wurtzite gallium monoarsenide [#186] / r²SCAN / theoretical band gap: 0.94 eV [experimental value: GaAs (phase not stated): band gap = 1.4 eV (direct, absorption edge)]
rhombohedral zirconium chloronitride [#166] / rev-vdW-DF2 / volume: 17.3 Å³ per atom [experimental value: volume = 17.29 Å³/atom (diffraction)]
trigonal AlBiInP [#156] / PBE / density: 5.424 g/cm³ / mean distance to the nearest neighbour: 2.616 Å / lattice constant a: 4.288 Å / lattice constant c: 7.340 Å / mean distance from the Bi site to its 4 nearest neighbours: 2.828 Å
Ga2AlN3 [I-4m2] / r²SCAN / theoretical band gap: 2.91 eV [experimental value: Ga2AlN3 (alloy, P63mc): band gap = 4.09 eV (film, photoluminescence peak)]
tetragonal Fe2PtRu [#123], -0.8% uniaxial deformation along [110] / PBEsol / net moment: 0.00 μB per atom
rock-salt zirconium(III) nitride [#225] / r²SCAN / bulk modulus: 264 GPa [experimental value: bulk modulus = 249 GPa (cubic rocksalt)]
trigonal AsCd2I [#156] / PET-OMAD-S+D3(BJ) (machine-learned potential) / volume: 31.1 Å³ per atom
monoclinic B2NiO6Sr2 [#14] / PBE+U / lattice constant a: 5.901 Å / lattice constant b: 8.860 Å / lattice constant c: 6.157 Å / β of the conventional cell: 117.8 °
molybdomenite (lead(II) selenite), under biaxial strain of +1.6% in the (001) plane / rVV10 / lattice constant a: 4.606 Å / lattice constant b: 5.701 Å / lattice constant c: 6.645 Å / density: 6.660 g/cm³ / mean distance to the nearest neighbour: 1.906 Å / shortest distance from Se to its first shell of neighbours: 1.728 Å [experimental value: PbSeO3 (P21/m): a = 4.544, b = 5.514, c = 6.634 Å (single crystal, single-crystal X-ray diffraction, on the paper's own axes); unstrained PbSeO3 (molybdomenite, monoclinic, P21/m): density = 7.07 g/cm³ (directly measured density)]
orthorhombic B2Fe3Ni [#63], (001) in-plane biaxial strain of +2%, no out-of-plane cell relaxation / r²SCAN / mean distance to the nearest neighbour: 2.158 Å / shortest distance from Fe to its first shell of neighbours: 2.198 Å / longest distance from Fe to its first shell of neighbours: 2.783 Å
Sr2CdInBi4 [I-4m2] / PBE / density of states within about 0.2 eV of the Fermi level: 0.291 states/eV per atom
trigonal cadmium silicon diphosphide [#156] / PET-MAD-S 1.6 (machine-learned potential) / volume: 21.9 Å³ per atom
tetragonal MoN4Ti2Zr [#123] / MACE-MPA-0 (machine-learned potential) / elastic constant C44: 64.19 GPa
tetragonal CdPbS2 [#123], under 2 GPa pressure / LDA / volume: 21.6 Å³ per atom
trigonal S4SnTi [#164], (0001) in-plane biaxial strain of +2.4%, no out-of-plane cell relaxation / PBE+D3(BJ) / lowest optical phonon at the zone centre (negative if imaginary): 26.17 cm⁻¹
Ti3Ni4 [R-3], +2.25% shear strain between [11-20] and [1-100] / MEAM (force field) / energy relative to the unstrained cell: 1.016 meV/atom / shear stress: 1.162 GPa
orthorhombic Au3Cu4PdSn4 [#38] / PBEsol / energy of formation: -0.17 eV per atom
Sc2LuAlO6 [R3] / PBE / energy of formation: -3.33 eV per atom
tetragonal AlGePr [#109] / LDA / lattice constant a: 4.155 Å / lattice constant c: 14.58 Å / density: 6.349 g/cm³ / mean distance to the nearest neighbour: 2.665 Å [experimental value: a = 4.253, c = 14.641 Å (diffraction)]
InGaP2 [P3m1], at 6 GPa / LDA / volume: 21.0 Å³ per atom
Ni [Fm-3m] / PBE / bulk modulus: 195 GPa [experimental value: bulk modulus = 177.3 GPa (soft)]
cubic Ba2BiO6Ta / PBE / theoretical smallest direct gap: 2.755 eV [experimental value: Ba2BiO6Ta (R-3): band gap = 3.2 eV (film, 40 nm, optical absorption)]
monoclinic Co2NiPtSi4 [#6], under biaxial strain of -3% in the (001) plane / PBEsol / lattice constant a: 4.989 Å / lattice constant b: 3.227 Å / lattice constant c: 5.960 Å / density: 8.376 g/cm³ / mean distance to the nearest neighbour: 2.260 Å / shortest distance from Co to its first shell of neighbours: 2.203 Å
rhombohedral Mo3Ta3W [#160] / PBEsol / volume: 16.3 Å³ per atom